Calculations on the barium cadmium phosphide BaCdP [C2/m] with HSE06 yield a computed direct band gap of 1.15 eV.
Calculations on sulvanite-type Cu3NbTe4 with HSE06 yield a computed direct band gap of 2.04 eV and a computed band gap with SOC of 1.46 eV.
Calculations on the cobalt manganese oxide Co2Mn3O8 [Pmn2_1] with HSE06 yield a computed direct band gap of 2.29 eV.
Calculations on the magnesium titanium oxide Mg2Ti3O8 [P6_3mc] with HSE06 yield a computed direct band gap of 4.57 eV, a mass per unit volume of 3.77 g/cm³ and an energy relative to the most stable decomposition products of 48 meV per atom.
With HSE06, we obtain for Cu2InGaS4 [I-42m] a computed direct band gap of 1.45 eV, a computed band gap with SOC of 1.44 eV, a mass per unit volume of 4.53 g/cm³ and an energy relative to the most stable decomposition products of 4 meV per atom.
Calculations on the barium neodymium niobium oxide Ba2NdNbO6 [C2/m] with HSE06 (remark: 4f levels left out) yield a computed direct band gap of 4.59 eV.
Calculations on BaSeF [Cmce] with HSE06 yield a computed direct band gap of 2.62 eV.
With HSE06, we obtain for Ag2ZnSiTe4 [I-4] a computed direct band gap of 1.52 eV and a computed band gap with SOC of 1.30 eV.
Calculations on the potassium copper niobium selenide KCu2NbSe4 [Ama2] with HSE06 yield a computed direct band gap of 2.25 eV.
With HSE06, we obtain for ordered AlSb0.5As0.5 [P-4m2] a computed direct band gap of 1.34 eV.
Measurements on Ba2YNbO6 (Fm-3m) find a band gap of 3.8 eV (powder, diffuse reflectance). Calculations on the barium yttrium niobium oxide Ba2YNbO6 [Fm-3m] with HSE06 yield a computed direct band gap of 4.50 eV and a computed band gap with SOC of 4.48 eV.
With r2SCAN+rVV10, we obtain for the potassium platinum carbide K2PtC2 [P-3m1] a computed direct band gap of 1.09 eV.
Calculations on MgZn4Te5 [P3m1] with HSE06 yield a computed direct band gap of 2.27 eV.
Calculations on spinel MgGa2O4 [Fd-3m] with HSE06 yield a computed direct band gap of 5.14 eV.
Calculations on ordered Hf0.75Zr0.25O2 [I-42m] with HSE06 yield a computed direct band gap of 6.19 eV and a computed band gap with SOC of 6.16 eV.
Calculations on CCl2F2 [Fdd2] with HSE06 yield a computed direct band gap of 7.27 eV.